Simulation summary

formula & symmetry & case & observed & functional & result \\
\hline
ZnSiN$_2$ & R3m, No. 160 & - & - & optB88-vdW & volume per atom 10.8 Å^3/atom \\
orthorhombic TiNiSi & Pnma & -1.5% biaxial strain in the (001) plane & unstrained TiNiSi (Pnma): volume = 13.19 Å³/atom (diffraction) & AM05 & volume per atom 12.6 Å^3/atom \\
Cu & Im-3m & - & Cu (Fm-3m): volume = 11.81 Å³/atom (diffraction) & GGA-PBEsol & volume per atom 11.5 Å^3/atom \\
lithium zinc antimonide (LiZnSb) & P4/nmm, No. 129 & biaxial ε$_∥$ = +1.5%, (100) plane & - & DFT-LDA & calculated bandgap energy 0.00 eV \\
Ba2PbSnO6 & I4/m & at 6 GPa & - & HSE06@PBE & calculated bandgap energy 1.43 eV \\
Pb$_4$S$_2$TeSe & Pm, No. 6 & - & - & rVV10 & hole effective mass m$_h$* harmonically averaged over directions 0.221 m_e; G$_{Hill}$ 16.37 GPa; aggregate Young's modulus Y (VRH) 42.83 GPa; Poisson's ratio (Voigt–Reuss–Hill average) 0.308 \\
Ti4VCN4 & Immm & +1.6% biaxial strain in the (001) plane, other dimensions held & - & GFN1-xTB (tight binding) & strain energy E$_s$ 8.636 meV atom⁻¹; mean in-plane stress (negative in compression) 8.812 GPa \\
Mg3CdF8 & Pmmm & - & - & GGA-PBEsol & volume per atom 12.1 Å^3/atom \\
ordered Mg$_{0.2}$Zn$_{0.8}$O & I$\bar{4}$m2, No. 119 & - & - & SevenNet-0 (machine-learned potential) & c$_{44}$ 64.16 GPa; Poisson's ratio (Voigt–Reuss–Hill average) 0.361; longitudinal wave velocity of the polycrystalline aggregate 6.015 km s⁻¹; transverse elastic wave velocity in the polycrystal 2.804 km s⁻¹; elastic Debye temperature θ$_D$ 406.1 K \\
titanium tin selenide (TiSnSe$_4$) & - & sheet, biaxial in-plane strain ε = -1.5% & - & PW91 & calculated bandgap energy 0.00 eV \\
4H-SiC & - & initial space group P63mc, form 2 & SiC (R3m): volume = 10.33 Å³/atom (diffraction) & PET-MAD-S 1.6 (machine-learned potential) & volume per atom 10.4 Å^3/atom \\
NaLiAs$_2$Se$_4$ & Cm, No. 8 & +1% [010] uniaxial strain & - & HSE & calculated smallest valence-to-conduction band gap at the same k-point 0.926 eV \\
ordered GaAs$_{0.2}$Sb$_{0.8}$ & Imm2, No. 44 & -0.75% [100] uniaxial strain & - & GGA-PBE & volume per atom 28.6 Å^3/atom \\
ordered Ge$_{0.875}$Si$_{0.125}$ & Pmm2, No. 25 & biaxial ε$_∥$ = +3%, (100) plane & - & DFT-LDA & volume per atom 22.6 Å^3/atom \\
B1 AgCl & - & relaxed from the rocksalt structure & formation enthalpy = -127 kJ/mol (cubic, 298 K) & MACE-MPA-0+D3(BJ) (machine-learned potential) & formation energy from the elements -0.56 eV/atom \\
titanium platinum sulfide (TiPtS$_4$) & P2/m, No. 10 & - & - & rev-vdW-DF2 & formation energy from the elements -0.90 eV/atom \\